Calculated properties

We ran DFT (r2SCAN) on Mo<sub>2</sub>P<sub>3</sub> [Amm2] and found that its volume is 15.6 Å³/atom.
When Mg<sub>5</sub>PrY<sub>2</sub> [Fmmm] is calculated with PET-OMat-S (machine-learned potential), the volume is 26.8 Å³/atom.
When PtNi<sub>2</sub>Sn<sub>4</sub> [R-3m] is calculated with PET-OMat-S (machine-learned potential), the volume is 19.6 Å³/atom.
We ran OFR2 on Nb [Fd-3m] and found that its volume is 18.4 Å³/atom. In experiments on Nb (Im-3m), the volume is 17.98 Å³/atom (diffraction).
We ran DFT (PBEsol) on WSi<sub>2</sub>C<sub>3</sub> [Imm2] and found that its volume is 11.2 Å³/atom.
We ran PET-MAD-S 1.6 (machine-learned potential) on Cs6Sn2Bi5Sb [P1] and found that its volume is 48.0 Å³/atom.
We ran DFT (PBEsol) on Al<sub>2</sub>S<sub>3</sub> [R-3c] and found that its volume is 17.1 Å³/atom.
When RuFeIrSi [F-43m] is calculated with PET-OMat-S (machine-learned potential), the volume is 13.1 Å³/atom.
We ran DFT (r2SCAN) on Hg<sub>3</sub>S<sub>2</sub>Se [Cc] and found that its volume is 27.2 Å³/atom.
We ran DFT (PBEsol) on Hf<sub>2</sub>MoPd [Fm-3m] and found that its volume is 17.4 Å³/atom.
We ran PET-OMat-S (machine-learned potential) on CaNiAgGe [P4/nmm] and found that its volume is 20.1 Å³/atom.
We ran MACE-MPA-0 (machine-learned potential) on BaSrNH [Cm] and found that its volume is 22.4 Å³/atom.
We ran DFT (PBEsol) on ordered Ti<sub>2</sub>PdSi<sub>0.5</sub>Ge<sub>1.5</sub> [Amm2] and found that its volume is 15.2 Å³/atom.
We ran DFT (LDA) on Cs<sub>2</sub>KInF<sub>4</sub> [Cm] and found that its volume is 22.3 Å³/atom.
We ran hybrid DFT (HSE06) on H<sub>4</sub>NCl phase III and found that its volume is 9.5 Å³/atom.
We ran rigid-ion Morse (force field) on SnGeSiO6 [P312] and found that its volume is 9.9 Å³/atom.